DFT results

Crystal; Space group; Case; measured; Functional; Remark; Result
tetragonal NaTaSO2; P4/mmm; +1% equibiaxial strain in (110); -; MACE-MPA-0+D3(BJ) (machine-learned potential); -; atomic volume 16 Å^3/atom
hexagonal CaNi2Si; P6_3/mmc; -; volume = 17.16 Å³/atom (diffraction); DFT-PBEsol; -; atomic volume 16 Å^3/atom
Ba2LaFeO6; Fm-3m; -; -; PW91+U; -; largest atomic spin magnetic moment 2.922 μB
rhombohedral AgCuTa2O6; R32; +1% uniaxial deformation along [0001], cell otherwise fixed; -; optB86b-vdW; doubtful: it includes the strain energy of another functional's geometry; strain energy -0.974 meV/atom
monoclinic Sc2In2AlN5; C2/m; +0.75% [010] uniaxial strain; -; DFT-PBE; doubtful; directionally averaged hole effective mass (harmonic mean) 0.744 m_0
rhombohedral LiSr3TaO6; R-3c; -; -; SevenNet-l3i5 (machine-learned potential); -; bulk modulus B0 92 GPa
hexagonal AgMnO2; P6_3/mmc; -; -; vdW-DF; not the ground state; "DOS at EF 0.590 states/eV per atom; spin polarization around the Fermi energy 79.22 %; largest atomic spin magnetic moment 3.624 μB"
LuNbO4; P-4m2; -; -; vdW-DF2; -; directionally averaged hole effective mass (harmonic mean) 1.459 m_0
hexagonal ZrTa8AlC6; P-6m2; -; -; MACE-MPA-0 (machine-learned potential); -; bulk modulus B0 255 GPa
hexagonal AlBNSb; P-6m2; in the unit cell of AlBNAs; -; PBE+D3(BJ); without LO-TO splitting; highest-frequency Γ mode without LO–TO splitting 1148 cm⁻¹
Fe2Pt2Ni3; I4/mmm; -; -; DFT-PBE; -; formation energy from the elements -0.1 eV per atom
rutile SnO2; P4_2/mnm; +3% [001] uniaxial strain; unstrained SnO2 (rutile, P42/mnm): highest zone-centre phonon = 779.5 cm⁻¹ (powder, 80 K, Raman spectroscopy); DFT-PBEsol; without LO-TO splitting; highest-frequency Γ mode without LO–TO splitting 727 cm⁻¹
ceria (CeO2); Fm-3m; +1.5% [111] uniaxial strain; -; DFT-r2SCAN; -; "strain energy 1.253 meV/atom; longitudinal stress in uniaxial tension (+) or compression (−) 2.207 GPa"
monoclinic Ge3Sn; P2_1/m; -; -; DFT-PBEsol; -; formation energy from the elements 0.1 eV per atom
orthorhombic CSi2O6; C222; -; -; DFT-PBEsol; doubtful: it includes the strain energy of another functional's geometry; formation energy from the elements -2.1 eV per atom
MnHfPTe2; -; two-dimensional structure; -; DFT-PBE; -; "⟨dNN⟩ 2.633 Å; thickness between the outermost atoms 6.477 Å; lattice parameter a 3.712 Å; cell length b 6.485 Å; average distance from the Mn site to its 6 nearest neighbors 2.658 Å"
orthorhombic ZrTi2N3; Immm; -3% equibiaxial strain in (001); -; DFT-PBE; -; "DOS within ~0.2 eV of EF 0.415 states/eV per atom; strain energy 34.05 meV/atom; direction-averaged in-plane stress σip (positive for tension) -17.86 GPa"
rock-salt CaS; Fm-3m; +2.4% equibiaxial strain in (111), other strain components zero; unstrained CaS (Fm-3m): smallest direct gap = 5.34 eV; DFT-HSE06; -; computed min. direct gap 4.354 eV
rhombohedral MgZn5O6; R3; -2% equibiaxial strain in (0001); -; rigid-ion Morse (force field); -; "strain energy 5.603 meV/atom; direction-averaged in-plane stress σip (positive for tension) -3.967 GPa"
rhombohedral Ce2CdSnO6; R3; -; -; DFT-r2SCAN; -; formation energy from the elements -2.5 eV per atom
GaN; P63/mmc; started as P63/mmc; -; DFT-PBE; -; energy relative to wurtzite 234.4 meV/atom
3R-WS2; R3m; +1.2% shear strain between [1-100] and [0001]; unstrained WS2 (3R, R3m): optical gap = 2.07 eV; TPSS; -; computed E_gap 0.9 eV
orthorhombic SSeI4; Cmmm; -; -; PBE0@PBE; -; computed E_gap 2.1 eV
zinc-blende ZnS; F-43m; -; formation enthalpy = -206 kJ/mol (zincblende, 298.15 K); PET-MAD-S 1.6+D3(BJ) (machine-learned potential); -; formation energy from the elements -1.1 eV per atom